Computed values

[SCAN+rVV10] Ir4HgGa3 intermetallic [P4/mmm]: reflectance at 589 nm = 45.93 %, refractive index at 589 nm = 2.884, extinction coefficient at 589 nm = 2.500, refractive index at 193 nm = 2.517, extinction coefficient at 193 nm = 2.132
[rev-vdW-DF2] Al3Ga4N4P3 [Imm2]: energy of formation = -0.52 eV per atom
[SOGGA] iron indium nitride (Fe7InN2) [P4/mmm] (remark: doubtful): density of states within about 0.2 eV of the Fermi level = 0.960 states/eV per atom
[Stillinger-Weber (force field)] Hg4SSe2Te [R3m]: elastic constant C44 = 16.49 GPa, Poisson's ratio (Hill average) = 0.348, longitudinal speed of sound in a polycrystal = 3.013 km/s, transverse speed of sound in a polycrystal = 1.454 km/s, elastic Debye temperature = 159.2 K
[SevenNet-l3i5 (machine-learned potential)] Ta2Mo5 intermetallic [I4/mmm]: bulk modulus = 248 GPa
[r2SCAN+rVV10] Hf2VS2Se4 [P-3m1], -0.8% [0001] uniaxial strain: calculated band gap = 0.00 eV
[DD-r2SCANH] Mg6GeO8 [Fm-3m], under biaxial strain of +1.6% in the (001) plane, other dimensions fixed: calculated smallest direct gap = 7.741 eV
[GFN1-xTB (tight binding)] Sn6Ge5Si5 [P3m1] (remark: without LO-TO splitting): top optical phonon = 425 cm⁻¹
[AM05] PbSi7C3Ge5 [R3m], P = 12 GPa: density of states within about 0.4 eV of the Fermi level = 0.129 states/eV per atom
[TM] As2Ga2S3Te3 [R3m], (0001) in-plane biaxial strain of -1% (remark: doubtful: the average over energy may be far from the value at the Fermi level itself, and can even change the other way): density of states within about 0.2 eV of the Fermi level = 0.161 states/eV per atom
[MACE-MPA-0 (machine-learned potential)] WMoP2Sb2 [Cm]: volume = 17.8 Å³ per atom
[AM05] CrPt2Al intermetallic [P4/mmm]: net moment = 0.00 μB per atom
[PET-OMat-S (machine-learned potential)] CsRbPdSi2 [P3m1]: shear modulus (Hill average) = 8.36 GPa, Young's modulus (Hill average) = 21.80 GPa, elastic constant C11 = 19.25 GPa, elastic constant C12 = 9.33 GPa, elastic constant C13 = 1.92 GPa, elastic constant C33 = 149.3 GPa
[r2SCAN] barium calcium silver arsenide (BaCaAg2As2) [P-3m1]: volume = 24.9 Å³ per atom
[PBEsol] Ir2NiCuAl2 intermetallic [P4mm]: energy of formation = -0.52 eV per atom
[BEEF-vdW] Ta7Ni intermetallic [Im-3m]: calculated band gap = 0.00 eV
[HSEsol+SOC] NaCl-type gallium antimonide: calculated band gap = 0.00 eV [experiment: GaSb (sphalerite, F-43m): band gap 0.72 eV (at Γ)]
[PBEsol] Cd4ZnSeTe4 [Cm]: mean electron mass = 0.06 electron masses
[BEEF-vdW] Sc6PSb5 [C2/m]: calculated band gap = 0.00 eV
[PBEsol] MgMoO4 [I41/a]: volume = 10.8 Å³ per atom [experiment: MgMoO4 (C2/m): volume 13.23 Å³/atom (293 K, diffraction)]
[HSE06] Ni2S3 (nickel(III) sulfide) [R-3], same cell size and shape as Ni2Se3: calculated band gap = 0.00 eV
[PBEsol] MgScBi intermetallic [P4/nmm]: volume = 24.9 Å³ per atom
[r2SCAN] Cu3BrI2 [Imm2]: bulk modulus = 45 GPa
[PBEsol] Bi5SnS5 [C2/m]: reflectance at 589 nm = 60.38 %, refractive index at 589 nm = 3.660, extinction coefficient at 589 nm = 3.903, refractive index at 193 nm = 1.116, extinction coefficient at 193 nm = 1.380